Computed values

crystal, symmetry, experiment, theory, result
LiAg, Fd-3m, "LiAg (CsCl type, Pm-3m): density 5.99 g/cm³", r2SCAN meta-GGA, crystal density 5.786 g cm⁻³; mean nearest-neighbour distance 2.856 Å; lattice parameter a 8.078 Å; mean bond length between the Li site and its 12 nearest neighbours 2.856 Å
CdPbC4N4S4, C2, -, HSE06 hybrid DFT, crystal density 2.944 g cm⁻³; mean nearest-neighbour distance 1.486 Å; lattice parameter a 14.55 Å; unit-cell parameter b 5.680 Å; c-axis lattice parameter 7.550 Å; conventional-cell β 93.68 deg
BaNaSeF, P4/nmm, -, r2SCAN meta-GGA, crystal density 4.418 g cm⁻³; mean nearest-neighbour distance 2.765 Å; lattice parameter a 4.437 Å; c-axis lattice parameter 9.861 Å; mean bond length between the Se site and its 4 nearest neighbours 2.876 Å
La8Se11S, Pm, -, HSE06 hybrid DFT, crystal density 5.997 g cm⁻³; mean nearest-neighbour distance 2.997 Å; lattice parameter a 7.903 Å; unit-cell parameter b 4.277 Å; c-axis lattice parameter 16.48 Å; conventional-cell β 90.00 deg
ZnTa2Ti3, Cmmm, -, r2SCAN meta-GGA, crystal density 9.402 g cm⁻³; mean nearest-neighbour distance 2.811 Å; lattice parameter a 4.160 Å; unit-cell parameter b 12.79 Å; c-axis lattice parameter 3.789 Å; mean bond length between the Ta site and its 14 nearest neighbours 3.017 Å
MgLiNaCl4, P2/m, -, r2SCAN meta-GGA, crystal density 2.146 g cm⁻³; mean nearest-neighbour distance 2.551 Å; lattice parameter a 6.336 Å; unit-cell parameter b 3.703 Å; c-axis lattice parameter 6.841 Å; conventional-cell β 109.1 deg
Hf3CO2, Immm, -, r2SCAN meta-GGA, crystal density 13.25 g cm⁻³; mean nearest-neighbour distance 2.227 Å; lattice parameter a 3.179 Å; unit-cell parameter b 4.502 Å; c-axis lattice parameter 10.15 Å; mean bond length between the O site and its 6 nearest neighbours 2.351 Å
Pb3Pt3ScLu2Li3, Imm2, -, r2SCAN meta-GGA, crystal density 12.09 g cm⁻³; mean nearest-neighbour distance 2.850 Å; lattice parameter a 4.719 Å; unit-cell parameter b 14.15 Å; c-axis lattice parameter 6.670 Å; Pb-site bond distance averaged over the first neighbor shell 2.978 Å
PbSrBr3Cl, Pmm2, -, r2SCAN meta-GGA, crystal density 4.842 g cm⁻³; mean nearest-neighbour distance 3.055 Å; lattice parameter a 5.039 Å; unit-cell parameter b 5.283 Å; c-axis lattice parameter 7.343 Å; average distance from Cl to its 4 nearest neighbors 3.156 Å
K4OBr2, I4/mmm, "a = 5.145, c = 16.527 Å (diffraction)", HSE06 hybrid DFT, crystal density 2.461 g cm⁻³; mean nearest-neighbour distance 2.795 Å; lattice parameter a 5.190 Å; c-axis lattice parameter 16.64 Å; K-site bond distance averaged over the first neighbor shell 2.584 Å
BaAs2InS4, I222, -, r2SCAN meta-GGA, crystal density 4.472 g cm⁻³; mean nearest-neighbour distance 2.602 Å; lattice parameter a 7.022 Å; unit-cell parameter b 7.256 Å; c-axis lattice parameter 7.730 Å; mean bond length between the As site and its 2 nearest neighbours 2.585 Å
CuRuLaB2, I-4m2, -, r2SCAN meta-GGA, crystal density 7.367 g cm⁻³; mean nearest-neighbour distance 2.303 Å; lattice parameter a 3.640 Å; c-axis lattice parameter 11.06 Å; mean bond length between the Cu site and its 4 nearest neighbours 2.108 Å
AuAg2Y2Ca, I4mm, -, r2SCAN meta-GGA, crystal density 7.314 g cm⁻³; mean nearest-neighbour distance 3.086 Å; lattice parameter a 5.114 Å; c-axis lattice parameter 21.90 Å; Ag-site bond distance averaged over the first neighbor shell 3.335 Å
GaAl2Co2Ir, I4/mmm, -, r2SCAN meta-GGA, crystal density 9.850 g cm⁻³; mean nearest-neighbour distance 2.480 Å; lattice parameter a 4.120 Å; c-axis lattice parameter 17.23 Å; average distance from Al to its 14 nearest neighbors 2.670 Å; average distance from Ga to its 14 nearest neighbors 2.696 Å
CdPd5As, P4/mmm, "a = 3.976, c = 6.987 Å (powder XRD)", r2SCAN meta-GGA, crystal density 10.58 g cm⁻³; mean nearest-neighbour distance 2.588 Å; lattice parameter a 4.005 Å; c-axis lattice parameter 7.043 Å; mean bond length between the Cd site and its 12 nearest neighbours 2.850 Å
Sr2ScAgO4, P4/mmm, -, HSE06 hybrid DFT, crystal density 4.802 g cm⁻³; mean nearest-neighbour distance 2.171 Å; lattice parameter a 4.020 Å; c-axis lattice parameter 8.389 Å; mean bond length between the Sr site and its 8 nearest neighbours 2.764 Å